DFT results

Cd$_{3}$S$_{5}$TeZn$_{3}$ [P3m1] by r2SCAN meta-GGA (remark: without LO-TO splitting) => highest phonon wavenumber at q = 0 (without LO–TO splitting) 332 cm⁻¹
thortveitite (scandium disilicate), +3% biaxial strain in the (100) plane, other dimensions held by r2SCAN meta-GGA (remark: without LO-TO splitting) => highest phonon wavenumber at q = 0 (without LO–TO splitting) 1123 cm⁻¹
beta-tin by HSE06 hybrid DFT (remark: without LO-TO splitting) => highest phonon wavenumber at q = 0 (without LO–TO splitting) 127 cm⁻¹; vs measured: highest zone-centre phonon 125.1 cm⁻¹ (beta-Sn, body-centred tetragonal, 300 K, Raman scattering)
KIF6 [R-3] by r²SCAN+D3(BJ)-ATM (remark: without LO-TO splitting) => highest phonon wavenumber at q = 0 (without LO–TO splitting) 570 cm⁻¹
GaLi$_{2}$Te$_{4}$Tl [I$\bar{4}$] by r2SCAN meta-GGA (remark: without LO-TO splitting) => highest phonon wavenumber at q = 0 (without LO–TO splitting) 329 cm⁻¹
Li$_{3}$TaO$_{4}$ (lithium orthotantalate) [C2/m], -2% biaxial strain in the (001) plane by DFT (PBEsol) (remark: without LO-TO splitting) => highest phonon wavenumber at q = 0 (without LO–TO splitting) 745 cm⁻¹
HgCd3Te4 [Amm2] by DFT (PBEsol) (remark: without LO-TO splitting) => highest phonon wavenumber at q = 0 (without LO–TO splitting) 148 cm⁻¹
Zn3As2O8 [P-1] by r2SCAN meta-GGA (remark: without LO-TO splitting) => highest phonon wavenumber at q = 0 (without LO–TO splitting) 860 cm⁻¹